Calculated properties

rhombohedral TiNbMoP<sub>3</sub> in No. 146 by PBEsol -> volume 14.8 Å³/atom
rhombohedral Cd<sub>3</sub>Zn<sub>2</sub>Te<sub>5</sub> in No. 160, +1.5% uniaxial strain along [11-20] by HSE06 -> mean transverse strain -0.455 %
monoclinic MgAs<sub>2</sub>O<sub>6</sub> in No. 12 by rMS-RPBEl -> energy of formation -1.33 eV/atom
zircon-type BiVO<sub>4</sub> by PET-OMat-S (machine-learned potential) -> mean lattice thermal conductivity at 300 K 1.895 W/(m K), lattice thermal conductivity across the c axis at 300 K 1.474 W/(m K), lattice thermal conductivity along the c axis at 300 K 2.735 W/(m K), mean lattice thermal conductivity at 300 K with a single isotope of each element 1.896 W/(m K); vs experiment: BiVO4 (C2/c): thermal conductivity 1.74 W/(m K) (polycrystal, 96% dense, 295 K, laser flash diffusivity with DSC heat capacity)
orthorhombic Mo<sub>2</sub>RhNi in No. 47 by r2SCAN -> energy of formation -0.06 eV/atom
AlTe in R-3m by PBEsol+D3 -> computed smallest direct gap 1.408 eV
rhombohedral GeSi<sub>3</sub> in No. 160, -0.8% biaxial strain in the (0001) plane by r2SCAN -> energy relative to the unstrained cell 1.903 meV/atom, mean in-plane stress, positive in tension -1.822 GPa
LiGaSeS in I212121, +1.5% biaxial strain in the (001) plane by HSEsol -> computed smallest direct gap 3.644 eV, energy relative to the unstrained cell 1.255 meV/atom, mean in-plane stress, positive in tension 0.622 GPa
tetragonal TaW<sub>7</sub> in No. 123 by EAM (force field) (remark: without LO-TO splitting) -> top optical phonon 229 cm-1
InGa2P3 in Cc by r2SCAN -> static permittivity 12.0
cubic Ba<sub>2</sub>LuFeO<sub>6</sub> in No. 225 by LAK (remark: not the ground state; doubtful) -> hole mass (harmonic mean over directions) 1.708 m_e
Cs2RbIrCl6 in Fm-3m by PBEsol -> shear modulus (Hill average) 7.98 GPa, Young's modulus (Hill average) 21.25 GPa, elastic constant C11 51.82 GPa, elastic constant C12 5.73 GPa, elastic constant C44 3.17 GPa